{"compound": "HfZr2Ti3N6", "space_group": "Cm", "system": "+1.5% biaxial strain in the (001) plane", "method": "SCAN", "density of states within about 0.4 eV of the Fermi level [states/eV per atom]": 0.380}
{"compound": "Ti6AlSiC4", "space_group": "P-6m2", "method": "PBEsol", "density of states within about 0.4 eV of the Fermi level [states/eV per atom]": 0.307}
{"compound": "TaWMo₂S₈", "space_group": "No. 25", "system": "+1.2% strain applied along the [100] axis", "method": "GFN1-xTB (tight binding)", "density of states within about 0.4 eV of the Fermi level [states/eV per atom]": 0.273, "energy relative to the unstrained cell [meV/atom]": 1.211, "uniaxial stress, positive in tension [GPa]": 1.740}
{"compound": "W₂Mo₂SeTe₇", "space_group": "No. 6", "system": "sheared by +4.5% between the [010] and [001] axes", "method": "r2SCAN+rVV10", "density of states within about 0.4 eV of the Fermi level [states/eV per atom]": 0.250, "energy relative to the unstrained cell [meV/atom]": 3.236, "shear stress [GPa]": 0.845}
{"compound": "TaW₃S₄Se₄", "space_group": "No. 156", "system": "-1.5% strain applied along the [11̄00] axis", "method": "PBEsol", "density of states within about 0.4 eV of the Fermi level [states/eV per atom]": 0.193}
{"compound": "Ga₅SbAs₆", "space_group": "No. 25", "method": "PBE", "density of states within about 0.4 eV of the Fermi level [states/eV per atom]": 0.190}
{"compound": "Mo5Si3", "space_group": "P63/mcm", "system": "-3% uniaxial strain along [0001]", "method": "PBEsol", "density of states within about 0.4 eV of the Fermi level [states/eV per atom]": 0.788}
{"compound": "breathing pyrochlore CuInCr₄S₈", "method": "PBEsol", "remark": "doubtful", "density of states within about 0.4 eV of the Fermi level [states/eV per atom]": 0.112, "spin polarisation near the Fermi level [%]": 44.48}
{"compound": "NbTi2ReS8", "space_group": "P3m1", "method": "LDA", "density of states within about 0.4 eV of the Fermi level [states/eV per atom]": 0.513}
{"compound": "spinel GeFe₂O₄", "system": "+2.4% isotropic strain within the (110) plane", "method": "r2SCAN", "density of states within about 0.4 eV of the Fermi level [states/eV per atom]": 0.320, "spin polarisation near the Fermi level [%]": -97.84, "largest spin moment on one atom [μB]": 3.661, "experiment": "GeFe2O4 (Fd-3m): ordered moment 3 μB (for Fe, give or take 0.1, in a non-coplanar order with six propagation vectors, by neutron diffraction, on a single crystal)"}
{"compound": "Ti3NbCo12", "space_group": "Cmmm", "method": "vdW-DF-C09", "density of states within about 0.4 eV of the Fermi level [states/eV per atom]": 1.259}
{"compound": "Nb₄Se₅Te₃", "space_group": "No. 156", "method": "PBE+D3(BJ)", "remark": "doubtful", "density of states within about 0.4 eV of the Fermi level [states/eV per atom]": 0.777}